DFT results

According to DFT (PBEsol), Pt₂GeSi (P2₁/m) (under biaxial strain of -1.5% in the (010) plane) has a density of states within about 0.2 eV of the Fermi level of 0.243 states/eV per atom, an energy relative to the unstrained cell of 5.073 meV/atom and a mean in-plane stress, positive in tension of -3.169 GPa. According to r2SCAN meta-GGA, TaNbAsP (Imm2) has a density of states within about 0.2 eV of the Fermi level of 0.152 states/eV per atom and a mean Fermi velocity of 3.380 10⁵ m/s. According to WC, TiW (Cmmm) (under biaxial strain of -3% in the (001) plane) has a density of states within about 0.2 eV of the Fermi level of 1.415 states/eV per atom and a mean Fermi velocity of 4.047 10⁵ m/s. At the DFT (PBE) level, SnVSeTe3 (P3m1) shows a density of states within about 0.2 eV of the Fermi level of 0.424 states/eV per atom, a spin polarisation near the Fermi level of -2.80 % and a largest spin moment on one atom of 1.456 μB. At the DFT (PBE) level, Ti₂V (P-6m2) shows a density of states within about 0.2 eV of the Fermi level of 1.408 states/eV per atom and a mean Fermi velocity of 2.147 10⁵ m/s. At the DFT (PBEsol) level, MgPb (P6₃/mmc) shows a density of states within about 0.2 eV of the Fermi level of 0.501 states/eV per atom, a mean Fermi velocity of 8.315 10⁵ m/s, a Drude plasma energy (mean over directions) of 6.892 eV, a Drude plasma energy (in the basal plane) of 6.941 eV, a Drude plasma energy (along c) of 6.793 eV and a resistivity times mean free path, ρλ (mean over directions) of 10.55 10⁻¹⁶ Ω m². At the r2SCAN meta-GGA level, Ta₃NbC₄ (C2/m) shows a density of states within about 0.2 eV of the Fermi level of 0.327 states/eV per atom. At the DFT (PBE) level, Sn₂GePb₅ (Pmm2) (under biaxial strain of +1% in the (001) plane) shows a density of states within about 0.2 eV of the Fermi level of 0.231 states/eV per atom, an energy relative to the unstrained cell of 0.951 meV/atom and a mean in-plane stress, positive in tension of 0.352 GPa. At the RPBE level, ZrWMo₂N₄ (P-3m1) shows a density of states within about 0.2 eV of the Fermi level of 0.378 states/eV per atom. According to DFT (PBEsol), PbTi2SnS6 (P4/mmm) (remark: doubtful) has a density of states within about 0.2 eV of the Fermi level of 0.306 states/eV per atom. According to PBEsol+SOC, alpha-Ti (P63/mmc) has a density of states within about 0.2 eV of the Fermi level of 1.103 states/eV per atom and a mean Fermi velocity of 2.684 10⁵ m/s. In experiments on unstrained Cr2Te3 (trigonal, Cr-deficient NiAs-type, P-31c), the ordered moment is 2.6 μB (for Cr, neutron diffraction). According to DFT-LDA, chromium(III) telluride (R-3) (under biaxial strain of +1% in the (11-20) plane) has a density of states within about 0.2 eV of the Fermi level of 0.323 states/eV per atom, a spin polarisation near the Fermi level of 83.30 % and a largest spin moment on one atom of 3.459 μB. At the rev-vdW-DF2 level, anti-CdI2-type dititanium oxide ((0001) biaxial strain, ε∥ = +1.5%, ε⊥ = 0) shows a density of states within about 0.2 eV of the Fermi level of 0.380 states/eV per atom. According to DFT (PBE), Y₂Ag₅Al (R-3m) has a density of states within about 0.2 eV of the Fermi level of 0.579 states/eV per atom. According to r2SCAN meta-GGA, V2W3N5 (P-6m2) (+2.4% uniaxial strain along [0001]) has a density of states within about 0.2 eV of the Fermi level of 0.356 states/eV per atom. At the DFT (PBEsol) level, MoCu (P4/mmm) shows a density of states within about 0.2 eV of the Fermi level of 0.683 states/eV per atom and a mean Fermi velocity of 5.655 10⁵ m/s. At the DFT (PBEsol) level, Bi₂RuFeO₆ (P4/mmm) shows a density of states within about 0.2 eV of the Fermi level of 0.454 states/eV per atom, a spin polarisation near the Fermi level of -47.39 % and a largest spin moment on one atom of 3.326 μB. At the r2SCAN meta-GGA level, CsCl-type ScAl shows a density of states within about 0.2 eV of the Fermi level of 0.370 states/eV per atom and a mean Fermi velocity of 5.031 10⁵ m/s. At the DFT (PBE) level, a two-dimensional crystal of FeNiO₄ shows a density of states within about 0.2 eV of the Fermi level of 0.358 states/eV per atom, a spin polarisation near the Fermi level of -99.97 % and a largest spin moment on one atom of 1.928 μB. According to SCAN, HfTiB₂ (P2₁/m) (under biaxial strain of -0.5% in the (001) plane) has a density of states within about 0.2 eV of the Fermi level of 0.465 states/eV per atom. According to DFT (PBEsol), RuNiCu₃ (I4mm) (under biaxial strain of -1.6% in the (110) plane) has a density of states within about 0.2 eV of the Fermi level of 1.000 states/eV per atom, an energy relative to the unstrained cell of 4.531 meV/atom and a mean in-plane stress, positive in tension of -3.850 GPa. According to DFT-LDA, Au₂AgSn (P-6m2) (under biaxial strain of -1% in the (0001) plane) has a density of states within about 0.2 eV of the Fermi level of 0.454 states/eV per atom, an energy relative to the unstrained cell of 0.702 meV/atom and a mean in-plane stress, positive in tension of -0.396 GPa. At the AM05 level, SrPbP (P-6m2) shows a density of states within about 0.2 eV of the Fermi level of 0.350 states/eV per atom and a mean Fermi velocity of 6.440 10⁵ m/s. According to r2SCAN+rVV10, NbTiSiGe (Pm) (in the unit cell of ZrTiSiGe) has a density of states within about 0.2 eV of the Fermi level of 0.566 states/eV per atom. At the PBE+D3(BJ) level, SbNbP2Cl2 (P-6m2) shows a density of states within about 0.2 eV of the Fermi level of 0.458 states/eV per atom. At the DFT (PBEsol) level, Sr₂NiCoO₆ (P4/mmm) ((100) biaxial strain, ε∥ = -3.6%, ε⊥ = 0) shows a density of states within about 0.2 eV of the Fermi level of 0.767 states/eV per atom, a spin polarisation near the Fermi level of -74.54 %, a largest spin moment on one atom of 1.721 μB, an energy relative to the unstrained cell of 38.02 meV/atom and a mean in-plane stress, positive in tension of -16.64 GPa. At the DFT (PBE) level, Hg₂PBr (P3m1) shows a density of states within about 0.2 eV of the Fermi level of 0.277 states/eV per atom and a mean Fermi velocity of 5.954 10⁵ m/s. According to DFT (PBEsol), CsCl-type cobalt monosilicide has a density of states within about 0.2 eV of the Fermi level of 0.911 states/eV per atom, a mean Fermi velocity of 2.621 10⁵ m/s, a spin polarisation near the Fermi level of -51.99 % and a largest spin moment on one atom of 0.437 μB. At the DFT-LDA level, rock-salt titanium nitride (Fm-3m) (under biaxial strain of +1.5% in the (001) plane) shows a density of states within about 0.2 eV of the Fermi level of 0.420 states/eV per atom and a mean Fermi velocity of 7.053 10⁵ m/s. At the DFT (PBE) level, SiSn (P2/c) shows a density of states within about 0.2 eV of the Fermi level of 0.451 states/eV per atom and a mean Fermi velocity of 9.320 10⁵ m/s. At the DFT (PBEsol) level, Ta₂V₂CN₃ (C2/m) (in the unit cell of Ta₂Nb₂CN₃) shows a density of states within about 0.2 eV of the Fermi level of 0.506 states/eV per atom. According to DFT (PBEsol), RbIn₃C₅ (Amm2) (remark: doubtful) has a density of states within about 0.2 eV of the Fermi level of 0.290 states/eV per atom.